Computed values

[PBE] 6R-calcium disilicide: volume = 21.9 Å³/atom [experiment: CaSi2 (P-3m1): volume 22.25 Å³/atom (diffraction)]
[PBEsol] BaPbZr2O6 (space group Cm), (100) biaxial strain, ε = -1.5%: volume = 14.3 Å³/atom
[PBE] GaTa (space group Cmmm): volume = 16.8 Å³/atom
[CHGNet 0.3.0 (machine-learned potential)] YSc2N3 (space group P-3m1), (10-10) biaxial strain, ε = +1%: volume = 12.8 Å³/atom
[PBE] Nb4CoP (space group P4/mcc): volume = 15.7 Å³/atom [experiment: volume 15.58 Å³/atom (diffraction)]
[LDA] ordered Ba0.5Sr0.5ZrO3 (space group Pmm2): volume = 14.0 Å³/atom
[LDA] ordered PbZr0.5Ti0.5O3 (space group Pmm2), (010) biaxial strain, ε = -2.4%: volume = 12.8 Å³/atom
[LDA] indium monotelluride (InTe) (space group P-6m2), (0001) biaxial strain, ε = +1.5%: volume = 34.2 Å³/atom [experiment: unstrained InTe (Fm-3m): volume 29.22 Å³/atom (diffraction)]
[rigid-ion Morse (force field)] ordered Sn0.5Si0.25Ge0.25O2 (space group Pmmm): volume = 10.4 Å³/atom
[PBEsol] CrMoCN (space group P-6m2), at 2 GPa: volume = 8.9 Å³/atom
[PBE+D3(BJ)] TiSn2S3Se3 (space group P3m1), (0001) biaxial strain, ε = -0.75%: volume = 22.4 Å³/atom
[PET-OMat-S (machine-learned potential)] Sn2GeSi (space group Pmm2): volume = 28.8 Å³/atom
[PET-OMat-S (machine-learned potential)] Hg2ZnTe3 (space group C2): volume = 31.8 Å³/atom
[PBE] Sr2RuNbO6 (space group I4/m): volume = 12.8 Å³/atom
[r2SCAN] cadmium telluride (CdTe), (001) biaxial strain, ε = -0.75%: volume = 35.1 Å³/atom [experiment: unstrained CdTe (F-43m): volume 34.01 Å³/atom (diffraction)]
[MACE-MPA-0 (machine-learned potential)] Sr2ZrRuO6 (space group I4/m), (001) biaxial strain, ε = -1%: volume = 13.3 Å³/atom
[PBE] IrNi5Cu2Al8 (space group Cmmm): volume = 12.6 Å³/atom
[PBEsol] MoSi2-type Hf2Cu (space group I4/mmm): volume = 18.0 Å³/atom [experiment: volume 18.64 Å³/atom (diffraction)]
[PBEsol] NaFeSn2O6 (space group C2/c), +1.6% biaxial strain in the (001) plane (remark: not the ground state): volume = 14.1 Å³/atom
[r2SCAN] Li8GeO6 (space group P63cm), uniaxial strain ε = +4.5% along [1-100]: volume = 9.4 Å³/atom [experiment: unstrained Li8GeO6 (P63cm): volume 9.37 Å³/atom (diffraction)]
[PET-MAD-S 1.6 (machine-learned potential)] Hf5CuSn3 (space group P63/mcm), uniaxial strain ε = +1.2% along [0001]: volume = 20.4 Å³/atom
[r2SCAN] BiRuO3 (space group R3c): volume = 12.1 Å³/atom
[PBE+D3(BJ)] aluminum arsenide (AlAs), (001) biaxial strain, ε = -1.5%: volume = 22.5 Å³/atom [experiment: unstrained AlAs (F-43m): volume 22.67 Å³/atom (diffraction)]
[PET-OMAD-S (machine-learned potential)] Ag5CuSn2 (space group Pmm2), uniaxial strain ε = +1% along [010]: volume = 17.5 Å³/atom